First-principles data

Mo2Se3Te (#156), (0001) in-plane biaxial strain of -1% / hybrid DFT (HSE06) / calculated E_gap: 1.1 eV; vs expt.: Mo2Se3Te (alloy, P63/mmc): optical gap 1.42 eV (1 layer, photoluminescence peak)
CaTaNb2O6 (#38) / DFT (PBEsol) / volume per atom: 12 A^3/atom